## chalcopyrite As2SnZn (I-42d), (001) plane strained biaxially by -0.75%
PET-OMat-S (machine-learned potential) results
volume per atom: 26.1 A^3/atom
lab value: unstrained As2SnZn (I-42d): volume = 25.04 Å³/atom (diffraction)

## CH6BF4N3 (R3m)
r2SCAN+D3(BJ) results
volume per atom: 8.8 A^3/atom
lab value: volume = 9.73 Å³/atom (diffraction)

## Ga3B3As4Sb2 (P3m1), -1.2% biaxial strain in the (0001) plane
DFT (PBEsol) results
volume per atom: 19.4 A^3/atom

## CHfN2Zr3 (Imm2)
DFT (PBEsol) results
volume per atom: 13.7 A^3/atom

## Au3VS3Te (R3m)
HSE06 hybrid DFT results
volume per atom: 26.3 A^3/atom

## O6SnSr2Zr (P4/mmm)
HSE06 hybrid DFT results
volume per atom: 13.8 A^3/atom

## Pb2S3TeZn2 (Amm2), external pressure of 3 GPa
vdW-DF-cx results
volume per atom: 25.9 A^3/atom

## AuPtSb2 (P-3m1)
MS2 results
volume per atom: 21.8 A^3/atom

## Cs3F4Tl (R3m)
DFT (PBEsol) results
volume per atom: 25.7 A^3/atom

## F5Nb (P4/n), external pressure of 6 GPa
PET-OMAD-S+D3(BJ) (machine-learned potential) results
volume per atom: 11.4 A^3/atom
lab value: F5Nb (C2/m) at ambient pressure: volume = 14.72 Å³/atom (diffraction)

## Ti2MnRh2NiGa2 (P-4m2)
PET-OMat-S (machine-learned potential) results
volume per atom: 13.6 A^3/atom

## GeMn2Sn (I4mm), (001) plane strained biaxially by +1%
DFT (PBEsol) results
volume per atom: 14.9 A^3/atom

## Al4Co2Pt (C2/m), R-3m configuration, 100% heteroatomic pairs
EAM (force field) results
volume per atom: 13.8 A^3/atom

## Fe2Co3Ge (P-3m1)
DFT-LDA results
volume per atom: 10.7 A^3/atom

## Ag2F4O2Ru (C2/m)
r2SCAN meta-GGA results
volume per atom: 14.6 A^3/atom

## Ag4Al3La2Si (P-4m2)
DFT (PBEsol) results
volume per atom: 20.4 A^3/atom